tetragonal InN₄Sc₂Y in I4̄m2, tetragonal by DFT-PBEsol -> volume 12 Å³/atom
Ba3Sn3SiGe2 in R32 by SCAN -> volume 32 Å³/atom
rhombohedral Cu₆Pt in R3̄m, rhombohedral, at 5 GPa by PET-OMAD-S (machine-learned potential) -> volume 12 Å³/atom
hexagonal CGeSi₂ in P6₃mc, hexagonal by GFN1-xTB (tight binding) -> volume 17 Å³/atom
trigonal Cd₂SSe in P3m1, trigonal, +1% biaxial strain in the (0001) plane by PBE+D4 -> volume 27 Å³/atom
orthorhombic AsAuK₂ in Cmcm, orthorhombic, -2% biaxial strain in the (001) plane by DFT-PBE -> volume 30 Å³/atom
tetragonal BiGa₆Sb₅ in P4̄m2, tetragonal by DFT-PBE -> volume 31 Å³/atom
cubic AlRe₂V in F4̄3m, cubic by CHGNet 0.3.0 (machine-learned potential) -> volume 14 Å³/atom
tetragonal BCV₂ in P4/mmm, tetragonal by DFT-PBE -> volume 9 Å³/atom
tetragonal O₂Zr in P4₂/nmc, tetragonal, -0.75% uniaxial strain along [110] by PET-MAD-S 1.6 (machine-learned potential) -> volume 11 Å³/atom; vs lab value: unstrained O2Zr (P42/nmc): volume 11.16 Å³/atom (diffraction)
cubic C₄Si₃Sn in P4̄3m, cubic by PET-OMat-S (machine-learned potential) -> volume 12 Å³/atom
zinc-blende HgS by MACE-MPA-0 (machine-learned potential) -> volume 27 Å³/atom; vs lab value: volume 25.05 Å³/atom (diffraction)